Calculated properties

| Compound | Symmetry | System | Method | Volume [Å³/atom] | experimental value |
|---|---|---|---|---|---|
| InAl5P6 | Cm | - | DFT-r2SCAN | 21.3 | - |
| NiCoGeSi | P21/m | -2% biaxial strain in the (010) plane | MACE-MPA-0 (machine-learned potential) | 12.6 | - |
| Y4As3F3 | P2/m | - | DFT-PBE | 23.5 | - |
| rubidium manganese bromide (RbMnBr3) | P63/mmc | spins alternating (0001) planes | DFT-PBE | 32.6 | RbMnBr3 (P63/mmc): volume 31.55 Å³/atom (diffraction) |
| EuLaP2O8 | I-4m2 | +1% biaxial strain in the (110) plane | DFT-PBEsol | 13.2 | - |
| 3R-CaSi2 | R-3m | -2.4% biaxial strain in the (0001) plane | PET-OMat-S (machine-learned potential) | 21.8 | unstrained CaSi2 (P-3m1): volume 22.25 Å³/atom (diffraction) |
| rhombohedral arsenic | - | - | DFT (LDA) | 21.3 | volume 21.33 Å³/atom (78 K, diffraction) |
| In2KCP | P4mm | - | DFT-r2SCAN | 25.6 | - |
| CdHgSTe | R3m | - | DFT-PBEsol | 29.5 | - |
| Ga2NP | P-3m1 | - | rev-vdW-DF2 | 13.4 | - |
| B2 GaNi | Pm-3m | - | DFT-PBEsol | 12.0 | volume 12.02 Å³/atom (diffraction) |
| Ga3Ge (gallium germanide) | P63/mmc | - | DFT-PBE | 19.1 | - |
| SnCdSSe | R3m | - | DFT-r2SCAN | 23.9 | - |
| NbW3S4Te4 | P3m1 | -1.2% biaxial strain in the (0001) plane | r2SCAN+D3(BJ) | 21.2 | - |
| Al3S4 (aluminum sulfide) | Fd-3m | - | DFT-PBEsol | 17.8 | - |
| Al4GaP2Sb3 | R3m | -2.25% biaxial strain in the (10-10) plane | DFT (LDA) | 24.0 | - |
| chalcopyrite magnesium silicon nitride | I-42d | - | DFT (LDA) | 10.4 | - |
| RuCo2Ni2Si10 (ruthenium cobalt nickel silicide) | I4mm | - | SevenNet-0 (machine-learned potential) | 13.5 | - |
| Bi2RuAlO6 (bismuth ruthenium aluminum oxide) | P4/mmm | - | CHGNet 0.3.0 (machine-learned potential) | 11.9 | - |
| rock-salt hafnium nitride | Fm-3m | - | DFT-PBE | 11.8 | volume 11.53 Å³/atom (diffraction) |
| NbP | I41md | - | PBE+D3(BJ)-ATM | 15.6 | - |
| MgCdBr2I2 | Pmm2 | - | PET-OMat-S+D3(BJ) (machine-learned potential) | 35.9 | - |
| Zn5S3Se2 | R3m | - | SevenNet-l3i5 (machine-learned potential) | 21.6 | - |
| cubic sodium tantalate | - | +1% biaxial strain in the (001) plane | DFT (LDA) | 12.3 | unstrained NaTaO3 (Pm-3m): volume 12.15 Å³/atom (diffraction) |
| LN-type zinc metastannate | - | -1% uniaxial strain along [11-20] | MACE-MPA-0 (machine-learned potential) | 11.7 | - |
| WTa2CN2 | Amm2 | +3% uniaxial strain along [010] | PET-OMAD-S (machine-learned potential) | 11.4 | - |
| InPbS2 (indium lead sulfide) | P4/mmm | - | revPBE+D3(BJ) | 24.0 | - |
| SnSi11 (tin silicide) | Cm | - | MACE-MPA-0 (machine-learned potential) | 23.1 | - |
| TiSn3Se8 (titanium tin selenide) | P2/m | +0.75% biaxial strain in the (100) plane | r2SCAN+D3(BJ) | 25.6 | - |
| hexagonal sodium bismuthide | P63/mmc | - | DFT-PBE | 31.5 | - |
| AlWMo2 intermetallic | P2/m | +0.8% biaxial strain in the (100) plane | PET-OMat-S (machine-learned potential) | 15.8 | - |
| SnSi5 | I-4m2 | - | GFN1-xTB (tight binding) | 23.4 | - |